Q: What does HSE06@PBE give for the (001) surface of SiGe (C2/c) (11.1 Å film, hydrogen-capped)?
A: The electron affinity is 3.4 eV.

Q: What does optB88-vdW give for Sc2In2AlN5 (Imm2)?
A: The electron band mass is 0.39 m_0.

Q: What does LDA give for the (001) facet of S (Cmmm, No. 65) (film thickness 12.9 Å)?
A: The E_surf is 0.4 J/m².

Task: estimate the PBEsol result for the (100) surface of BPS4 (I-4) (5.3 Å film).
Answer: electron affinity 3.7 eV

Q: What does r²SCAN give for the (100) surface of Co2NiSi6 (Immm) (5.7 Å film) (remark: doubtful: it includes the strain energy of another functional's geometry)?
A: The E_surf is 1.9 J/m².

Q: What does PBE give for Sb_Ga (q = 0) in Al1 Ga1 P1 Sb1 (R3m, No. 160) (28-atom host supercell)?
A: The mean radial shift ⟨Δr⟩ of the defect's first neighbours (negative if inward) is 0.241 Å and the greatest distance moved by any host atom is 0.324 Å.

Q: What does HSEsol give for the (11-20) facet of Al2 C1 O1 (P-6m2, No. 187) (film thickness 3.5 Å)?
A: The calculated Eg is 3.1 eV.

Q: What does rSCAN give for NaLiPd6 (C2/m) (under +2% of biaxial strain in the (001) plane ({101} on the underlying tetragonal axes))?
A: The DOS within ~0.4 eV of EF is 0.950 states/eV per atom.

Q: What does PBEsol give for a neutral Si vacancy (site 3 of 5) in PdPt5GeSi5 (P4mm) (48-atom cell, from the pure elements)?
A: The ΔEf is 0.9 eV.

Task: estimate the RPBE result for hexagonal Ti3Sn (remark: doubtful: it includes the strain energy of another functional's geometry).
Answer: enthalpy of formation -0.2 eV per atom

Task: estimate the WC result for Ta5NbSb2 (P-4m2) (remark: doubtful: it includes the strain energy of another functional's geometry).
Answer: ΔE_mix vs. Pm-3n Nb3Sb and Pm-3n Ta3Sb -0.003 meV per atom

Task: estimate the PBEsol result for CaPbHfTiO6 (Pm).
Answer: static k value 64

Q: What does PBE+D3(BJ) give for tetradymite-type Sb2SeTe2?
A: The cell length a is 4.190 Å and the unit cell dimension c is 29.32 Å.
Experiment gives it a = 4.178, c = 29.896 Å (rhombohedral tetradymite, 300 K, hexagonal setting, powder XRD).

Task: estimate the RPBE result for the (010) surface of TiSi2 (Immm) (8.5 Å film) (remark: doubtful: it includes the strain energy of another functional's geometry).
Answer: E_surf 1.6 J/m²

Q: What does PBE+D3(BJ) give for the (100) facet of Al1 As3 Ga2 (Imm2, No. 44) (film thickness 4.0 Å)?
A: The electron affinity is 3.5 eV.

Task: estimate the RPBE result for Zr substituting for Hf in HfO2 (P42/nmc) (1 in 8) (remark: doubtful: it includes the strain energy of another functional's geometry).
Answer: substitutional energy 0.0 eV

Q: What does SCAN give for Sn3Si2GeC6 (Cm) (remark: doubtful: it includes the strain energy of another functional's geometry)?
A: The enthalpy of formation is 0.5 eV per atom.

Q: What does PET-OMat-S (machine-learned potential) give for H_i (q = 0) in rhombohedral Sb (32-atom supercell, referenced to the pure elements)?
A: The ΔEf is 0.9 eV.

Q: What does revTPSS give for Fe2Cu4PtNi (Amm2)?
A: The DOS within ~0.4 eV of EF is 0.671 states/eV per atom, the spin polarization near EF is -54.23 % and the maximum spin magnetic moment on a single atom is 2.940 μB.

Task: estimate the PBEsol result for the (11-20) surface of CsRbH2 (R-3m) (8.6 Å film).
Answer: calculated minimum direct energy gap 2.141 eV

Task: estimate the PBE result for the (11-20) facet of As1 Cs1 F6 (R-3, No. 148) (film thickness 11.1 Å) (remark: doubtful: it includes the strain energy of another functional's geometry).
Answer: E_surf 0.0 J/m²

Task: estimate the r²SCAN result for a sheet of 1T-TaS2 (P-3m1) (2 layers).
Answer: DOS within ~0.2 eV of EF 0.518 states/eV per atom

Task: estimate the PBE+D3(BJ) result for a two-dimensional (2D) nanosheet of Bi2 Te3 (R-3m, No. 166) (thickness 1 layer).
Answer: E_vac − E_VBM 5.4 eV
In the lab, Bi2 Te3 (R-3m) shows an ionisation energy of 5.3 eV (photoemission threshold).

Q: What does PET-OMat-S (machine-learned potential) give for Ag1 Al1 Cu1 (C2/m, No. 12)?
A: The GH is 37.72 GPa and the Hill Young's modulus EH is 100.8 GPa.

Q: What does vdW-DF-C09 give for Fe_W in Mo1 S2 Se2 W1 (P-3m1, No. 164) (1 of 6 replaced) (remark: doubtful: it includes the strain energy of another functional's geometry)?
A: The substitutional energy is 2.4 eV.

Q: What does PBE give for Bi2 Mg1 Ti1 Zr2 (Immm, No. 71)?
A: The volume is 23 Å³ per atom.

Task: estimate the PBE+D3(BJ) result for ordered In0.5Ga0.5Se (R3m, No. 160).
Answer: enthalpy of formation -0.5 eV per atom

Q: What does WC give for Sn3PtSe4S4 (C2/m) (remark: doubtful: it includes the strain energy of another functional's geometry)?
A: The ΔE_mix vs. R-3m Sn3PtS8 and R-3m Sn3PtSe8 is 2.534 meV per atom.

Task: estimate the LDA result for the (10-10) facet of Cs2 F6 Zr1 (P-3m1, No. 164) (film thickness 16.1 Å).
Answer: E_vac − E_VBM 7.6 eV

Q: What does PET-MAD-S 1.6 (machine-learned potential) give for K_Ba in Ba1 Ge1 O6 Sr1 Zr1 (F-43m, No. 216) (1 of 4 replaced)?
A: The substitutional energy is 3.7 eV.

Q: What does PBEsol give for Ge_N (next to 2 Lu and 4 Ti) in Lu1 N2 Ti1 (P4/mmm, No. 123) (1 of 16 replaced)?
A: The DOS within ~0.4 eV of EF is 0.292 states/eV per atom.

Q: What does rev-vdW-DF2 give for the (010) surface of Sn2Ge4Se3Te3 (Cm) (12.5 Å film) (remark: doubtful: it includes the strain energy of another functional's geometry)?
A: The E_surf is 0.4 J/m².